{"compound": "MnVPSb", "space_group": "P3m1", "system": "at 2 GPa", "method": "AM05", "magnetization M [μ_B/atom]": 0.44}
{"compound": "NiFe", "space_group": "R-3m", "system": "+1% biaxial strain in the (0001) plane", "experimental value": "unstrained NiFe (alloy, Fm-3m): ordered moment = 2.6 μB (for Fe, neutron diffuse scattering)", "method": "PBEsol", "density of states N(E) averaged over approximately EF ± 0.2 eV [states/eV per atom]": 0.907, "average Fermi velocity [10⁵ m/s]": 3.417, "spin polarisation near the Fermi level [%]": -53.77, "maximum atom-resolved spin moment [μ_B]": 2.430, "average of the two in-plane principal stresses (tension taken as positive) [GPa]": 4.077}
{"compound": "SnPbK2Cl6", "space_group": "P4/mmm", "method": "PET-OMat-S (machine-learned potential)", "ΔHf [eV/atom]": -1.56}
{"compound": "Co2CaSrO5", "space_group": "Pmmm", "method": "PBEsol", "distance from O to its farthest first-shell neighbor [Å]": 1.998}
{"compound": "Si2CGe", "space_group": "P-6m2", "method": "LDA", "mean atomic volume [Å3/atom]": 18.2}
{"compound": "cubic BiLi3", "method": "PET-OMat-S (machine-learned potential)", "Hill-averaged shear modulus GH [GPa]": 19.58, "Young's modulus E in the Hill approximation [GPa]": 47.41, "elastic modulus C11 [GPa]": 36.47, "elastic modulus C12 [GPa]": 22.71, "elastic modulus C44 [GPa]": 38.12, "Poisson's ratio (Voigt–Reuss–Hill average)": 0.210}
{"compound": "C", "space_group": "Ia-3", "system": "-1.2% biaxial strain in the (110) plane", "experimental value": "unstrained C (phase not stated): density = 3.52 g/cm³ (single crystal, 298 K, listed as crystal)", "method": "r2SCAN", "mass per unit volume [g/cm3]": 3.650, "mean nearest-neighbor separation [Å]": 1.445, "shortest C nearest-neighbour distance [Å]": 1.441, "distance from C to its farthest first-shell neighbor [Å]": 1.635, "strain perpendicular to the (110) plane [%]": 0.112}
{"compound": "SnSi2Ge3", "space_group": "Imm2", "system": "+0.5% uniaxial strain along [001]", "method": "SevenNet-0 (machine-learned potential)", "frequency of the lowest Γ-point optical mode (negative values denote imaginary frequencies) [cm-1]": 67.03}
{"compound": "KCsHCl", "space_group": "P4mm", "system": "uniaxially strained by +2.4% along [001]", "method": "GW (G₀W₀@PBE)", "calculated minimum direct band gap [eV]": 5.599}
{"compound": "Pd2Ge", "space_group": "P63/mmc", "method": "PBEsol", "density of states N(E) averaged over approximately EF ± 0.2 eV [states/eV per atom]": 0.531}
{"compound": "Co2SiO4", "space_group": "Fd-3m", "experimental value": "Co2SiO4 (Pnma): ordered moment = 3.87 μB (single crystal, for Co, 2.5 K, Co1 (4a) site, neutron diffraction)", "method": "LDA", "density of states N(E) averaged over approximately EF ± 0.4 eV [states/eV per atom]": 0.574, "spin polarisation near the Fermi level [%]": -99.08, "maximum atom-resolved spin moment [μ_B]": 2.520}
{"compound": "gamma-InSe", "system": "uniaxially strained by +2% along [0001]", "method": "PBE+D3(BJ)", "mean atomic volume [Å3/atom]": 29.7}
{"compound": "TiYSO6", "space_group": "P312", "method": "MACE-MPA-0 (machine-learned potential)", "remark": "without LO-TO splitting", "top zone-centre optical mode [cm-1]": 667}
{"compound": "VLiTe2", "space_group": "R-3m", "method": "PBEsol", "mass per unit volume [g/cm3]": 5.761, "mean nearest-neighbor separation [Å]": 2.787, "length of lattice vector a [Å]": 3.911, "c-axis lattice parameter [Å]": 20.44, "mean distance between the vanadium site and the 6 closest atoms [Å]": 2.743}
{"compound": "NiSi", "space_group": "Pmmn", "system": "uniaxially strained by +2.4% along [010]", "method": "rev-vdW-DF2", "remark": "doubtful: it relaxed to a cell whose proportions differ from the given one's by over 8%", "density of states N(E) averaged over approximately EF ± 0.2 eV [states/eV per atom]": 0.297, "average Fermi velocity [10⁵ m/s]": 5.623, "total energy per atom referenced to zero strain [meV/atom]": 0.681, "uniaxial normal stress (compression negative) [GPa]": 0.409}
{"compound": "monoclinic HfO2", "space_group": "P21/c", "experimental value": "smallest direct gap = 5.61 eV (monoclinic, powder, 300 K, diffuse reflectance)", "method": "PBE", "calculated minimum direct band gap [eV]": 4.171}